Zn$_2$GeTe$_4$ (#121) by DFT-HSE06 → calculated minimum direct band gap 1.62 eV, calculated band gap with SOC 0.86 eV
Cs$_2$GeSe$_3$ (#12) by DFT-HSE06 → calculated minimum direct band gap 2.76 eV, calculated band gap with SOC 2.65 eV
ordered Sn$_{0.25}$Ge$_{0.5}$Si$_{0.25}$ (#7) by DFT-HSE06 → calculated minimum direct band gap 0.90 eV, calculated band gap with SOC 0.79 eV
KTaN$_2$ (#166) by DFT-HSE06 → calculated minimum direct band gap 2.89 eV, calculated band gap with SOC 2.00 eV [measured: KTaN2 (Pbca): band gap = 2.5 eV (powder, diffuse reflectance)]
Co4B6O13 (I-43m) by DFT-HSE06 → calculated minimum direct band gap 4.69 eV, theoretical density 4.05 g/cc, decomposition energy (negative if stable) -63 meV atom⁻¹
BeWH$_4$CO$_4$ (#186) by DFT-HSE06 → calculated minimum direct band gap 6.35 eV, calculated band gap with SOC 6.27 eV
NbIrSn (F-43m) by DFT-HSE06 → calculated minimum direct band gap 1.80 eV, calculated band gap with SOC 1.24 eV
BeIn$_2$SiS$_4$ (#13) by DFT-HSE06 → calculated minimum direct band gap 2.23 eV
Ba$_2$BiScO$_6$ (#225) by DFT-HSE06 → calculated minimum direct band gap 3.55 eV, calculated band gap with SOC 3.55 eV
Ca$_2$BiI (#227) by DFT-HSE06 → calculated minimum direct band gap 1.59 eV
Sr$_2$V$_3$O$_9$ (#9) by r²SCAN+U → calculated minimum direct band gap 1.59 eV
PbHf$_2$O$_5$ (#14) by DFT-HSE06 → calculated minimum direct band gap 4.02 eV, calculated band gap with SOC 3.84 eV
MnF$_2$ (#29) by r²SCAN+U → calculated minimum direct band gap 3.97 eV [measured: MnF2 (rutile, P42/mnm): band gap = 9.0 eV]
Cs2NiO2 (I4/mmm) by DFT-HSE06 → calculated minimum direct band gap 4.22 eV
LaInS$_2$ (#166) by DFT-HSE06 → calculated minimum direct band gap 2.73 eV, theoretical density 4.54 g/cc, decomposition energy (negative if stable) 115 meV atom⁻¹
V$_2$W$_4$O$_{17}$ (#12) by DFT-r2SCAN → calculated minimum direct band gap 0.37 eV
MnAlN$_2$ (#122) by r²SCANh → calculated minimum direct band gap 0.75 eV, theoretical density 4.16 g/cc, decomposition energy (negative if stable) 202 meV atom⁻¹
SbSe$_2$ (#12) by r²SCAN+rVV10 → calculated minimum direct band gap 0.78 eV
LaP3O9 (C2221) by DFT-r2SCAN → calculated minimum direct band gap 5.55 eV
BAs (P63mc) by DFT-HSE06 → calculated minimum direct band gap 3.27 eV, calculated band gap with SOC 1.83 eV, theoretical density 5.25 g/cc, decomposition energy (negative if stable) 17 meV atom⁻¹ [measured: BAs (zinc blende, F-43m): smallest direct gap = 4.12 eV (300 K, spectroscopic ellipsometry); BAs (zincblende, F-43m): band gap = 1.82 eV, density = 5.22 g/cm³ (300 K)]
CuGeO3 (P21/m) by r²SCAN+U+rVV10 → calculated minimum direct band gap 2.76 eV [measured: CuGeO3 (dehydrated dioptase type, R-3): band gap = 3.47 eV (powder, 300 K, UV-VIS reflectance)]
VO(PO$_4$) (#85) by DFT-HSE06 → calculated minimum direct band gap 3.73 eV
Ca$_3$In$_2$P$_4$ (#15) by DFT-HSE06 → calculated minimum direct band gap 1.99 eV, calculated band gap with SOC 1.91 eV
CuAl$_4$P$_7$ (#88) by DFT-HSE06 → calculated minimum direct band gap 1.37 eV
CuBeGaSe$_3$ (#8) by DFT-HSE06 → calculated minimum direct band gap 1.79 eV, calculated band gap with SOC 1.77 eV, theoretical density 5.16 g/cc, decomposition energy (negative if stable) 28 meV atom⁻¹
Ti$_2$WO$_7$ (#12) by r²SCAN+U → calculated minimum direct band gap 1.43 eV
CuGeTeO6 (C2) by DFT-HSE06 → calculated minimum direct band gap 3.63 eV
Lu$_8$Si$_4$O$_{19}$(O$_2$) (#1) by PBE0 → calculated minimum direct band gap 6.90 eV, theoretical density 7.26 g/cc, decomposition energy (negative if stable) 40 meV atom⁻¹
GaZr2O4(AsO4) (I-4) by DFT-HSE06 → calculated minimum direct band gap 5.43 eV
CaPt$_3$O$_6$ (#65) by DFT-HSE06 → calculated minimum direct band gap 1.11 eV
Ba$_5$Ru$_2$O$_9$I$_2$ (#166) by DFT-HSE06 → calculated minimum direct band gap 2.25 eV
ordered ZnSn$_{0.5}$Si$_{0.5}$P$_2$ (#82) by r²SCANh → calculated minimum direct band gap 2.24 eV, calculated band gap with SOC 1.98 eV, theoretical density 4.03 g/cc, decomposition energy (negative if stable) 9 meV atom⁻¹